{"compound": "Y2Cr2O7 pyrochlore", "method": "r2SCAN", "atomic volume [Å³/atom]": 11.1}
{"compound": "NiWO4", "space_group": "P-421m", "method": "r2SCAN+U", "atomic volume [Å³/atom]": 10.8, "experimental value": "NiWO4 (P2/c): volume = 10.65 Å³/atom (diffraction)"}
{"compound": "HfTaGa6", "space_group": "Fm-3m", "system": "spin polarisation off", "method": "PBE", "atomic volume [Å³/atom]": 16.9}
{"compound": "Pb3W2Tc2O13", "space_group": "P1", "method": "r2SCAN+U", "atomic volume [Å³/atom]": 14.7}
{"compound": "Mn3Ti3O8", "space_group": "P21/c", "method": "r2SCAN+U", "atomic volume [Å³/atom]": 11.7}
{"compound": "Hf2Pd2In", "space_group": "P42/mnm", "system": "no spin", "method": "r2SCAN", "atomic volume [Å³/atom]": 18.9}
{"compound": "Pd5Ag2CdSn2", "space_group": "R-3m", "method": "r2SCAN", "atomic volume [Å³/atom]": 16.9}
{"compound": "Tl2Ag2TeS", "space_group": "P21/m", "method": "r2SCAN+rVV10", "atomic volume [Å³/atom]": 25.5}
{"compound": "MnI2·2H2O", "space_group": "I-4m2", "method": "r2SCAN+rVV10", "atomic volume [Å³/atom]": 16.6}
{"compound": "NH4Br2", "space_group": "I4mm", "method": "r2SCAN+rVV10", "atomic volume [Å³/atom]": 16.5}
{"compound": "RbAu2Br6Cl", "space_group": "Cc", "method": "r2SCAN+rVV10", "atomic volume [Å³/atom]": 30.8}
{"compound": "MnCoPt", "space_group": "P4/nmm", "method": "r2SCAN", "atomic volume [Å³/atom]": 13.5}
{"compound": "Cs2BiCl6", "space_group": "Fm-3m", "method": "r2SCAN+U", "atomic volume [Å³/atom]": 32.8}
{"compound": "Na3YBr6", "space_group": "P-31m", "method": "PBE", "atomic volume [Å³/atom]": 35.1}
{"compound": "Cu2O", "space_group": "Pn-3m", "method": "PBE", "atomic volume [Å³/atom]": 13.2, "experimental value": "volume = 12.96 Å³/atom (diffraction)"}
{"compound": "CaLa2ZrO6", "space_group": "P21", "method": "r2SCAN", "atomic volume [Å³/atom]": 15.0}
{"compound": "Li3Y2Sb3", "space_group": "R-3m", "method": "PBE", "atomic volume [Å³/atom]": 23.4}
{"compound": "Mn6Ni16Si7", "space_group": "Fm-3m", "method": "r2SCAN", "atomic volume [Å³/atom]": 11.6, "experimental value": "volume = 11.96 Å³/atom (diffraction)"}
{"compound": "Ba3Ir2H12", "space_group": "P-3m1", "method": "r2SCAN", "atomic volume [Å³/atom]": 13.6}
{"compound": "RuTcBr6", "space_group": "P-31m", "method": "r2SCAN+rVV10", "atomic volume [Å³/atom]": 27.2}
{"compound": "La3BiO2S4", "space_group": "P4/nmm", "method": "r2SCANh", "atomic volume [Å³/atom]": 23.6}
{"compound": "Pa2Au2In", "space_group": "P4/mbm", "method": "r2SCAN", "atomic volume [Å³/atom]": 24.3}
{"compound": "Tl2ZnTe2", "space_group": "I-42d", "method": "r2SCAN+rVV10", "atomic volume [Å³/atom]": 31.9}
{"compound": "BiUTe", "space_group": "I4/mmm", "method": "r2SCAN+rVV10", "atomic volume [Å³/atom]": 30.6}